{"compound": "NaCl-type baria", "system": "external pressure of 2 GPa", "method": "r2SCAN", "V/N [Å³ per atom]": 20.8}
{"compound": "Sb2Al3As5", "space_group": "I-4m2", "system": "at 3 GPa", "method": "r2SCAN", "V/N [Å³ per atom]": 25.0}
{"compound": "Cs2FBr", "space_group": "R-3m, rhombohedral", "method": "SevenNet-l3i5 (machine-learned potential)", "V/N [Å³ per atom]": 39.3}
{"compound": "NiRu3Cu8", "space_group": "P-3m1", "method": "HSEsol", "V/N [Å³ per atom]": 11.8}
{"compound": "HgCdMgS3", "space_group": "P-4m2, tetragonal", "method": "r2SCAN", "V/N [Å³ per atom]": 24.6}
{"compound": "Cd4MgTe2S3", "space_group": "Cm, monoclinic", "method": "r2SCAN", "V/N [Å³ per atom]": 28.5}
{"compound": "YGaCO", "space_group": "R-3m", "method": "r2SCAN", "V/N [Å³ per atom]": 13.7}
{"compound": "Co3W", "space_group": "I4/mmm, tetragonal", "method": "EAM (force field)", "remark": "doubtful: it relaxed to a cell whose proportions differ from the given one's by over 8%", "V/N [Å³ per atom]": 12.2, "experiment": "Co3W (P63/mmc): volume 11.69 Å³/atom (diffraction)"}
{"compound": "Cu3TaTi2", "space_group": "Pmmm, orthorhombic", "method": "LDA", "V/N [Å³ per atom]": 13.5}
{"compound": "Mg2SeTe", "space_group": "R3m", "method": "vdW-DF-cx", "V/N [Å³ per atom]": 30.6}
{"compound": "CdCuAgSiTe4", "space_group": "I-4, tetragonal", "method": "HSE06", "V/N [Å³ per atom]": 29.9}
{"compound": "RuLaGe", "space_group": "P4/nmm, tetragonal", "method": "PBEsol", "V/N [Å³ per atom]": 21.4}